When the point defect Ge_As in tetragonal Sr2AsH (P4/mmm) (biaxially strained by -1% in the ordered crystal's own (001) plane, 1 out of 8) is calculated with GGA-PBE, the D(E) averaged from about 0.4 eV below to about 0.4 eV above EF is 0.135 states/eV per atom. When a (10-10)-oriented surface of h-BN-type MgO (15.2 Å thick film) is calculated with rSCAN, the valence band maximum below the vacuum level is 5.58 eV. In experiments on MgO (Fm-3m), the ionisation energy is 9.1 eV (UPS). When CrB-type CaSi is calculated with GGA-PBEsol, the lattice parameter a is 4.479 Å, the unit cell dimension b is 10.66 Å and the lattice constant c is 3.866 Å. In experiments on it, a = 4.59, b = 10.795, c = 3.91 Å (diffraction, on the paper's own axes). When Au (Fm-3m) is calculated with PET-MAD-S 1.6 (machine-learned potential), the vL (polycrystal) is 2.833 km s⁻¹, the polycrystalline shear wave velocity is 1.097 km s⁻¹ and the Debye temperature derived from elastic moduli is 141.7 K. When it is measured, the longitudinal speed of sound is 3.24 km/s (polycrystal, 295 K), the transverse speed of sound is 1200 m/s, or 1.2 km/s (293 K, hard-drawn) and the Debye temperature is 162 K (fcc). When the point defect W_Mo in hexagonal ZrMoN2 (P-6m2) (doped with 12.5% tungsten) is calculated with r²SCAN, the D(E) averaged from about 0.4 eV below to about 0.4 eV above EF is 0.389 states/eV per atom. We ran GGA-PBEsol on the point defect Zr_Ti in cubic Hf3TiN4 (Pm-3m) (substitution level 1/4) and found that its lattice parameter a is 4.452 Å, its mean dopant-site bond length (CN = 6) is 2.280 Å and its volumetric strain based on volume per atom is 1.135 %. We ran GGA-PBEsol on a (11-20)-oriented surface of hexagonal AgCuGa2O4 (P-6m2) (6.0 Å thick film) and found that its specific surface energy is 0.98 J/m². When the neutral point defect V_Ta (next to 4 Si, 7 Ta and 4 Zr) in orthorhombic ZrTa3Si2 (Pmc21) (24-atom host supercell) is calculated with GGA-PBE, the mean outward NN displacement Δr around the defect is -0.001 Å and the largest displacement of a host atom is 0.124 Å. We ran PBE+D3(BJ) on the neutral point defect V_W in trigonal WMoS2Te2 (P3m1) (24-atom host supercell) and found that its theoretical gap between the highest occupied and lowest unoccupied levels is 0.000 eV. When a (0001)-oriented surface of rhombohedral Nb2WMo2 (R-3m) (9.2 Å thick film) is calculated with GGA-PBEsol, the mean nearest-neighbour distance is 2.619 Å, the z_max − z_min of the slab's atomic positions is 7.711 Å and the min. internuclear distance is 2.482 Å. When vacancy-ordered double perovskite Rb2SnCl6 (Fm-3m) is calculated with GGA-PBE, the mean high-frequency relative permittivity is 2.897, the n∞ (orientational average) is 1.702 and the ne − no is 0.000. When Rb2SnCl6 (Fm-3m) is measured, the refractive index is 1.658 (at 589 nm). We ran LDA on the neutral point defect V_S in trigonal TiS2 (P-3m1) (sulfur-rich, 27 atoms/cell) (remark: doubtful: it includes the strain energy of another functional's geometry) and found that its E_f is 2.33 eV. When a (0 1 0)-oriented surface of orthorhombic PtNiSi2 (Pmc21) (17.3 Å thick film) is calculated with GGA-PBE, the D(E) averaged from about 0.2 eV below to about 0.2 eV above EF is 0.425 states/eV per atom. We ran GGA-PBEsol on the neutral point defect S_i in monoclinic Mg6SeSTe4 (C2/m) (36-atom host supercell) and found that its theoretical largest Eg near the Fermi energy is 0.804 eV and its theoretical gap between the highest occupied and lowest unoccupied levels is 0.804 eV. When the neutral point defect W_Se (site 4 of 4) in orthorhombic WMo3Se8 (Pmm2) (24-atom host supercell) is calculated with rev-vdW-DF2 (remark: doubtful: the moment doesn't fit the electron count, so bands are partly filled on this k-mesh), the M_tot per cell is 1.849 Bohr magnetons and the maximum site-projected spin moment is 0.943 Bohr magnetons. We ran MACE-MPA-0 (machine-learned potential) on a (1 1 0)-oriented surface of cubic Fe (Im-3m) (13.6 Å thick film) and found that its specific surface energy is 2.33 J/m². As measured, Fe (α (bcc), Im-3m) has a mean surface energy of 2.2 J/m². When a (0 0 1)-oriented surface of monoclinic SnGeO4 (P21/c) (4.9 Å thick film) is calculated with RPBE (remark: doubtful: it includes the strain energy of another functional's geometry), the specific surface energy is 0.95 J/m². When orthorhombic W2Si3Ge (Amm2) is calculated with LDA (remark: doubtful: it includes the strain energy of another functional's geometry), the heat of formation is -0.31 eV/atom. When the (110) surface of MoGeSi (I4mm) (9.2 Å film) is calculated with GGA-PBE, the work function Φ is 4.20 eV. When Se substituting for S in NaInS2 (R-3m) (1 in 14) is calculated with GGA-PBEsol, the energy of substitution is 0.28 eV. We ran PET-OMat-S (machine-learned potential) on In2CS (R3m) and found that its C44 is 20.88 GPa. When trigonal Sn3SiGe4 (P3m1) is calculated with GGA-PBE, the lattice parameter a is 4.259 Å and the lattice constant c is 14.21 Å. We ran SevenNet-l3i5 (machine-learned potential) on the neutral point defect H_i in epsilon-FeSi-type NiSi (silicon-rich, 32 atoms/cell) and found that its E_f is 1.04 eV. We ran GGA-PBEsol on a (0 1 0)-oriented surface of orthorhombic Ta2O5 (Cmmm) (6.5 Å thick film) and found that its specific surface energy is 0.77 J/m². We ran GFN1-xTB (tight binding) on the point defect Sb_Ge in trigonal CGeSi6 (P3m1) (substitution level 1/4) and found that its D(E) averaged from about 0.4 eV below to about 0.4 eV above EF is 0.146 states/eV per atom. We ran GGA-PBEsol on SnSiC2 (Cm) and found that its max. Γ phonon freq. (computed cell) is 814.4 cm^-1 and its formation energy referenced to the P63mc phases of SiC and SnC is 36.22 meV atom⁻¹. When 2H-Ge is calculated with HSE03, the theoretical E_gap is 0.27 eV. We ran GGA-PBEsol on the point defect In_Cd in a sheet of CdCl2 (doped with 8.33% indium) and found that its conduction band minimum below the vacuum level is 5.00 eV. We ran GGA-PBE on the neutral point defect H_i in zincblende ZnS (32-atom host supercell) and found that its largest displacement of a host atom is 0.567 Å. We ran MACE-MPA-0 (machine-learned potential) on HfTi3O8 (I-42m) (remark: doubtful: the cell and its end members may not have kept one structure) and found that its formation energy referenced to the P42/nmc phases of HfO2 and TiO2 is -5.333 meV atom⁻¹. We ran GGA-PBE on the (100) surface of TiTaS2 (Imm2) (6.6 Å film) and found that its D(E) averaged from about 0.2 eV below to about 0.2 eV above EF is 1.054 states/eV per atom. When the point defect Sb_Te in a sheet of GaTe (substitution level 1/18) is calculated with GGA-PBE, the lattice parameter a is 4.151 Å, the vertical height h between the lowest and highest atoms is 5.073 Å, the mean dopant-site bond length (CN = 3) is 2.638 Å and the relative variation of the area per atom is 1.013 %.